A nanosheet of β-indium monoselenide (P63/mmc) (3-layer-thick film) was studied in rVV10, where its theoretical bandgap equals 0.52 eV. Experiment gives InSe (P63/mmc) a band gap of 1.34 eV (as the energy of the lowest free exciton, at 17 K, by optical absorption, on a single crystal). GaAlPSb (P3m1) was studied in PBE, where its theoretical bandgap equals 0.00 eV. Hf3ZrO8 (P-42m) was studied in HSE06, where its theoretical bandgap equals 6.10 eV. Within HSE06@PBE, thortveitite-type magnesium pyroarsenate (110) (thickness t = 10.3 Å) (remark: doubtful: the cells may differ in a second way, such as a distortion that only some of them made, so their differences needn't come from the stated change) is found to have a theoretical bandgap of 5.06 eV. Within LDA, TlBiCl4 (010) (Cmmm) (thickness t = 20.2 Å) is found to have a theoretical bandgap of 1.59 eV. Within HSE06@PBE, antifluorite sodium sulfide (110) (Fm-3m) (thickness t = 13.9 Å) is found to have a theoretical bandgap of 3.16 eV. Cs2NaBr3 (11-20) (P-3m1) (thickness t = 7.1 Å) was studied in PBEsol, where its theoretical bandgap equals 3.67 eV. Within LDA, Mg2SnZn3S3Se3 (P31m) is found to have a theoretical bandgap of 0.72 eV. fluorite-type scandium dihydride was studied in r2SCAN, where its theoretical bandgap equals 0.00 eV. Within HSE06, θ-alumina is found to have a theoretical bandgap of 6.17 eV. Measurements on it find a band gap of 7.4 eV (θ). Within PBEsol, the (101) surface of Th2Ag (I4/mcm) (9.1 Å film) is found to have a theoretical bandgap of 0.00 eV. Experimentally, bulk Th2Ag (I4/mcm) has a band gap of 0 eV (a metal, no gap). Within r2SCAN, the (001) surface plane of MgO (magnesium oxide) (Fm-3m) (thickness t = 4.2 Å) is found to have a theoretical bandgap of 4.01 eV. When bulk MgO (rock salt, Fm-3m) is measured, the band gap is 7.83 eV. chalcopyrite silver indium selenide (110) (I-42d) (thickness t = 10.7 Å) was studied in PBEsol+D3(BJ)-ATM, where its theoretical bandgap equals 0.96 eV. Experimentally, bulk AgInSe2 (chalcopyrite, I-42d) has a band gap of 1.23 eV (200 K, optical absorption). A nanosheet of AlBr3 (aluminum bromide) (C2/m) (3-layer-thick film) was studied in PBE+D3(BJ), where its theoretical bandgap equals 3.71 eV. A nanosheet of SnSb2Te4 (R-3m) (thickness 1 layer) was studied in rev-vdW-DF2, where its theoretical bandgap equals 0.64 eV. A thin (100)-oriented layer of WGeSi (≈8 Å thick, Ge → Ta substitution at the outermost Ge sites) was studied in PBEsol, where its theoretical bandgap equals 0.00 eV. Within HSE06@PBE, gamma-aluminum hydride is found to have a theoretical bandgap of 4.25 eV. In experiments on AlH3 (R-3c), the optical gap is 3.72 eV (powder, UV-vis diffuse reflectance absorption edge). ZrSnO4 (I41/amd) was studied in PBE0@PBE, where its theoretical bandgap equals 4.89 eV. LiNbS3 (11-20) (R3c) (thickness t = 6.3 Å) was studied in HSE06@PBE, where its theoretical bandgap equals 2.21 eV. Within rev-vdW-DF2, Sc4InN5 (Immm) is found to have a theoretical bandgap of 0.59 eV. Within HSE06@PBE, the (110) surface of zinc-blende GaAs (F-43m) (16.0 Å film) is found to have a theoretical bandgap of 1.51 eV. When bulk GaAs (zincblende, F-43m) is measured, the band gap is 1.43 eV. Within PBEsol+D3(BJ), the (001) surface plane of high-temperature clinoenstatite (magnesium metasilicate) (C2/c) (thickness t = 9.9 Å) is found to have a theoretical bandgap of 2.82 eV. In experiments on bulk MgSiO3 (enstatite, Pbca), the band gap is 8.8 eV (300 K, normal-incidence specular reflectance). A thin (110)-oriented layer of LaAlGe (lanthanum aluminum germanide) (≈8 Å thick, Al → Sn substitution at the outermost Al sites) was studied in PBEsol, where its theoretical bandgap equals 0.00 eV. A thin (100)-oriented layer of SrSnP (roughly 9 angstroms thick, using the ordered phase's crystallographic axes, outermost tin atoms replaced by bismuth) was studied in r2SCAN, where its theoretical bandgap equals 0.00 eV.